First-principles data

Q: What does DFT (r2SCAN) give for a neutral Ba vacancy in Ba2La2O5 (Pnma) (Ba-rich)?
A: The defect formation energy is 6.91 eV.

Q: What does r2SCAN+rVV10 give for Ag3Pd2Y3 (P-62m, #189)?
A: The density is 7.78 g/cm³, the energy above competing phases is 17 meV/atom, the cohesive energy is 4.49 eV/atom and the states at Fermi level is 0.68 per eV per atom.

Q: What does DFT (r2SCAN) give for Bi8K2Se13 (C2/m, #12)?
A: The bulk modulus is 29 GPa.

Q: What does DFT (r2SCAN) give for interstitial Cl in Al3Hf2C4 (P63/mmc, #194)?
A: The binding energy of one added Cl atom is -6.41 eV, the volume that one added Cl atom takes up is 18.0 Å³ and the change of the cell's net moment with one Cl atom added is 0.00 μB.

Q: What does r2SCAN+U give for Rb2Ti4O9 (C2/m)?
A: The computed least direct gap is 3.78 eV.

Task: estimate the DFT (r2SCAN) result for Al2BeSiN4 (110) (I-42m, #121) (remark: from the mean of two faces 1.3 eV apart).
Answer: semilocal electron affinity 2.61 eV and semilocal ionisation energy 6.65 eV

Q: What does DFT (r2SCAN) give for the (116) surface of GdPd2Si2 (I4/mmm)?
A: The work function is 3.99 eV.

Q: What does r2SCAN, against HSE06's band edges give for Po on N's site in MoN2 (P-6m2)?
A: The defect's donor level, below the conduction-band bottom is 0.15 eV and the defect's deepest level, from the nearer band edge is 0.15 eV.

Q: What does r2SCAN+D4 give for CdAgBr3 (101) (P21, #4)?
A: The ionization potential is 6.79 eV.

Q: What does HSE06+D3 give for In4Sb3P (Pmm2, #25)?
A: The computed band gap is 0.46 eV.

Q: What does a fit to the RPA's screening (on r2SCAN's bands) give for WTeO6 (P21/c)?
A: The inverse range of the screening is 1.36 Å⁻¹.

Task: estimate the hybrid DFT (HSE06) result for Ti4La4BaO15 (P3c1, #158).
Answer: computed least direct gap 4.56 eV
When Ti4La4BaO15 (P-3c1) is measured, the band gap is 3.85 eV (powder, diffuse reflectance onset).

Q: What does DFT (r2SCAN) give for La2HfO5 (Pnma)?
A: The density is 6.79 g/cm³, the energy above competing phases is 30 meV/atom and the cohesive energy is 7.32 eV/atom.

Task: estimate the r2SCAN+D4 result for beta-ZrNCl.
Answer: density 4.45 g/cm³ and energy above competing phases -189 meV/atom

Task: estimate the band alignment in G0W0 (on r2SCAN's bands) result for the (001) surface of scheelite SrWO4 (I41/a).
Answer: electron affinity by G0W0 at the most stable face 1.80 eV

Q: What does DFT (r2SCAN) give for CuCeGe2 (110) (Cmcm, #63)?
A: The surface energy is 1.08 J/m².